Calculated properties

[HSE06+D3(BJ)] C14H10N2 [P21/c], at 1 GPa: cell volume per atom = 8.5 Å³ per atom [experimental value: C14H10N2 (P21/c) at ambient pressure: volume = 9.51 Å³/atom (296 K, diffraction)]
[DFT-PBEsol] Ti5Se4 [I4/m]: cell volume per atom = 17.5 Å³ per atom
[DFT-PBEsol] Sn3Si2GeN8 [Cm], at 10 GPa: cell volume per atom = 10.5 Å³ per atom
[OFR2] Po1 Y1 [Fm-3m]: cell volume per atom = 30.7 Å³ per atom [experimental value: volume = 30.53 Å³/atom (diffraction)]
[DFT (r2SCAN)] As2 Mg2 O8 Sr1 [P-3]: cell volume per atom = 15.7 Å³ per atom
[PET-OMAD-S (machine-learned potential)] As4 S1 Sc4 Zn1 [R3m]: cell volume per atom = 25.9 Å³ per atom
[SCAN+rVV10] tetragonal Pt2Si, +2.4% biaxial strain in the (100) plane: cell volume per atom = 15.2 Å³ per atom [experimental value: unstrained Pt2Si (I4/mmm): volume = 15.49 Å³/atom (diffraction)]
[BEEF-vdW] Cr4 V3 [R-3], at 2.5 GPa: cell volume per atom = 12.1 Å³ per atom
[EAM (force field)] ZrTiTa12W2 [Fm-3], +1% uniaxial strain along [110]: cell volume per atom = 18.7 Å³ per atom
[DFT (LDA)] Au2 Ga1 Mg1 [Fm-3m]: cell volume per atom = 16.3 Å³ per atom [experimental value: Au2 Ga1 Mg1 (P63/mmc): volume = 17.91 Å³/atom (297 K, diffraction)]
[DFT (r2SCAN)] Pb4Fe3O8Cl [P4/mmm], at 12 GPa: cell volume per atom = 13.2 Å³ per atom [experimental value: Pb4Fe3O8Cl (P4mm) at ambient pressure: volume = 14.70 Å³/atom (diffraction)]
[DFT-PBEsol] Cd1 Mg1 O5 Zn3 [P1], -2.4% uniaxial strain along [010]: cell volume per atom = 12.5 Å³ per atom
[PET-MAD-S 1.6 (machine-learned potential)] Bi1 Te1 [F-43m]: cell volume per atom = 47.5 Å³ per atom [experimental value: Bi1 Te1 (P-3m1): volume = 33.94 Å³/atom (diffraction)]
[DFT-PBEsol] Cd3 Se2 Sn2 Te3 [C2/m]: cell volume per atom = 26.7 Å³ per atom
[HSE06+D3(BJ)] As1 F1 O1 [P2_1], started as P1: cell volume per atom = 16.6 Å³ per atom
[r2SCAN+D3(BJ)] Al2Ga2SSe5 [P-3m1]: cell volume per atom = 21.3 Å³ per atom
[PET-MAD-S 1.6 (machine-learned potential)] F6 K2 Pd1 [Fm-3m]: cell volume per atom = 15.3 Å³ per atom [experimental value: F6 K2 Pd1 (P-3m1): volume = 14.68 Å³/atom (diffraction)]
[DFT (r2SCAN)] C4 Ta3 Ti3 [P3m1]: cell volume per atom = 12.8 Å³ per atom
[DFT (r2SCAN)] InGaAl10N10As2 [P1], +1% uniaxial strain along [100]: cell volume per atom = 12.5 Å³ per atom
[DFT (r2SCAN)] Sc3Sn [Pm-3m]: cell volume per atom = 23.0 Å³ per atom
[rev-vdW-DF2] Bi2 Ge1 Te4 [R3m], R3m order with 20% unlike pairs: cell volume per atom = 32.6 Å³ per atom [experimental value: Bi2 Ge1 Te4 (R-3m): volume = 29.61 Å³/atom (diffraction)]
[r2SCAN+D3(BJ)] C3H12TlN [R3m], at 3 GPa: cell volume per atom = 8.5 Å³ per atom
[DFT (r2SCAN)] Ir3PtMn [R3m], at 2.5 GPa (remark: doubtful): cell volume per atom = 14.3 Å³ per atom
[MACE-MPA-0+D3(BJ) (machine-learned potential)] In6 S3 Se2 Te1 [P3m1]: cell volume per atom = 29.4 Å³ per atom